[r2SCAN] IrAl3 in Pnma (remark: doubtful: it relaxed to a cell whose proportions differ from the given one's by over 8%): volume per atom = 15 Å^3/atom
[r2SCAN] Mg2Au2Ag in P4/mbm: volume per atom = 18 Å^3/atom
[PBEsol] GaAl4P4As in Imm2: volume per atom = 21 Å^3/atom
[r2SCAN] Pt2CoNi4Al7 in Pm: volume per atom = 12 Å^3/atom
[PBEsol] Sr2CuO2ClI in I4mm: volume per atom = 20 Å^3/atom
[PBEsol] Hf3TiBi2P2 in P3m1: volume per atom = 20 Å^3/atom
[r2SCAN] RbHg in P-1: volume per atom = 43 Å^3/atom
[PBEsol] IrCo2 in C2/m: volume per atom = 12 Å^3/atom
[SevenNet-0 (machine-learned potential)] PdFePt5 in Cm: volume per atom = 15 Å^3/atom
[PET-OMat-S (machine-learned potential)] CoPdNi2 in I-4m2: volume per atom = 12 Å^3/atom
[r2SCAN] Fe5Ir in Cmmm: volume per atom = 12 Å^3/atom
[PBEsol] Zr2TiAl3 in P63/mmc: volume per atom = 18 Å^3/atom
[PBEsol] CoRuCu10 in Cm: volume per atom = 11 Å^3/atom
[PET-OMAD-S (machine-learned potential)] ordered GaP0.5As0.5 in P21/m: volume per atom = 22 Å^3/atom
[r2SCAN] ZrSeS in Imma: volume per atom = 25 Å^3/atom
[PET-OMat-S (machine-learned potential)] GeSi2C3 in Cm: volume per atom = 11 Å^3/atom
[SOGGA] BaSi2 in Cmmm: volume per atom = 24 Å^3/atom [experiment: BaSi2 (P-3m1): volume = 25.20 Å³/atom (diffraction)]
[PBEsol] Mg2Zn2S3Te in Cm: volume per atom = 23 Å^3/atom
[PET-MAD-S 1.6 (machine-learned potential)] Hf2Zr3BN4 in C2/m: volume per atom = 12 Å^3/atom
[PBEsol] Sr4P2ClBr in P2/m: volume per atom = 30 Å^3/atom
[PBEsol] D0c Pt3Al: volume per atom = 15 Å^3/atom
[r2SCAN] Cd4Al3GaBi4Te4 in R3m: volume per atom = 34 Å^3/atom
[PBEsol] LaRh4Ge2 in P42/mnm: volume per atom = 16 Å^3/atom
[PBEsol] La2Pd4Zn3Hg in C222: volume per atom = 20 Å^3/atom
[r2SCAN] TiWCu in P4/nmm: volume per atom = 15 Å^3/atom
[HSE06] LaAl in Cmcm: volume per atom = 27 Å^3/atom
[r2SCAN+rVV10] Ta5W2 in R-3m: volume per atom = 17 Å^3/atom
[PBEsol] Hf3ZrN3 in R3m: volume per atom = 13 Å^3/atom
[WC] Rb2AgCoCl6 in P-3m1: volume per atom = 27 Å^3/atom
[SevenNet-l3i5 (machine-learned potential)] ordered ZrSi1.25Ge0.75 in Cm: volume per atom = 17 Å^3/atom
[PBEsol] TiNi6Al in P4/mmm: volume per atom = 11 Å^3/atom
[PBEsol] LiCeSn2 in Cmcm: volume per atom = 23 Å^3/atom [experiment: volume = 22.71 Å³/atom (diffraction)]